DFT results

Ag2HgSe2SiTe2 (C2), substitutional Sb impurity at the Te site by the study of a defect (r2SCAN+rVV10, against HSE06's band edges) -> defect formation energy E_f (E_F at midgap, most favorable chemical potentials) 0.71 eV
Co2MnNb (Fm-3m) by DFT-r2SCAN -> maximum magnetic moment on an individual atom 3.58 μB, μ_0M_s 1.33 T, spin polarization ratio at the Fermi energy (absolute value) 87 %, min(E_non-FM) − E_FM 99 meV per magnetic atom
AsK3Se3 (P213) by DFT-r2SCAN -> rigidity modulus 8 GPa, Young's modulus E 20 GPa
Mg3Pt5 (Cmmm) by DFT-r2SCAN -> average volume per atom 15 Å³/atom
Hf2CoCuSn2 (I-42d), (001) surface, no spin by DFT-r2SCAN (remark: may be polar) -> specific surface energy 2.0 J/m^2
(01-12)-oriented In4Mn5Pd10Sb surface (R-3m) by DFT-r2SCAN -> vacuum work function 4.0 eV
Sc2Zr (C2/m), (401) surface by DFT-r2SCAN -> specific surface energy 1.4 J/m^2
C3Sn2Zr5 (R-3m) by DFT-PBEsol -> rigidity modulus 102 GPa, Young's modulus E 251 GPa
half-Heusler BiPtY by r2SCAN+rVV10 -> incompressibility 101 GPa
GaNb5 (Cmmm) by DFT-r2SCAN -> incompressibility 171 GPa
NbW4 (I4/m) by DFT-r2SCAN -> average volume per atom 16 Å³/atom
BeCr2O4 (Pnma) by r2SCAN+U -> rigidity modulus 127 GPa, Young's modulus E 321 GPa
monticellite (CaMgO4Si) (Pnma) by an optimally tuned hybrid -> theoretical bandgap 8.3 eV
Bi2Se6Sr3 (R-3m) by DFT-r2SCAN -> rigidity modulus 19 GPa, Young's modulus E 47 GPa
Mg3ZnSe4 (Pmn21) by the study of doping limits (r2SCAN, against HSE06's band edges) -> n-type Fermi-level pinning position below the conduction band edge -0.03 eV
ordered Hg0.5Cd0.5Te (P-4m2) by evGW0 -> theoretical bandgap 0.8 eV
garnet-type Li3Nd3O12W2 by DFT-r2SCAN -> formation energy -3.0 eV atom⁻¹
(0001)-oriented I2La2Te surface (R-3m) by r2SCAN+rVV10 -> vacuum work function 3.8 eV
Nb2Cr2C3 (C2/m) by DFT-PBEsol -> magnetic moment 0.0 μB per atom
Li2Pd2H (P4/mmm) by r2SCAN+rVV10 -> incompressibility 84 GPa
BiNi6Pr12 (Im-3) by r2SCAN+rVV10 -> formation energy -0.3 eV atom⁻¹
(012)-oriented Ge4Ni3Rh surface (P21/m), spin-restricted by RPBE -> vacuum work function 4.4 eV
Hf5N5O2 (C2/m), interstitial O by DFT-r2SCAN -> E_bind (single O interstitial) 1.15 eV, volume occupied by a single inserted O atom 11.1 Å³, total magnetic moment of the cell with one extra O atom relative to the pristine cell 0.00 μB
YAg3Cl6 (C2/m) by DFT-r2SCAN -> formation energy -1.4 eV atom⁻¹
P2PtSi3 (P1) by r2SCAN+rVV10 -> magnetic moment 0.0 μB per atom
NbO7Pr2Sc (Imma) by DFT-HSE06 (remark: 4f levels left out) -> theoretical minimum vertical gap between the valence and conduction bands 4.34 eV
Ba4Sb2O (I4mm), neutral Ba vacancy, Ba-rich by r2SCAN+rVV10 -> ΔE_f 3.4 eV
CdIr3La6 (P21/m) by r2SCAN+rVV10 -> average volume per atom 30 Å³/atom
Se5V (P-1), spin-restricted by r2SCAN+rVV10 -> average volume per atom 24 Å³/atom
Zn2Si2AsP3 (C2) by DFT-r2SCAN -> ρ 3.78 g/cm3, formation energy ΔE_cp relative to the most competing phases 4 meV atom⁻¹, cohesive energy E_c 3.53 eV atom⁻¹
LuCrB4 (Pbam) by r2SCAN+rVV10 -> formation energy -0.8 eV atom⁻¹
Nb3Sn (P42/n) by DFT-r2SCAN -> formation energy 0.0 eV atom⁻¹; vs experiment: NbSn0.3333 (alloy, Pm-3n): formation enthalpy = -21.59 kJ/mol, or -0.1678 eV/atom (298 K, Knudsen effusion mass spectrometry at high temperature)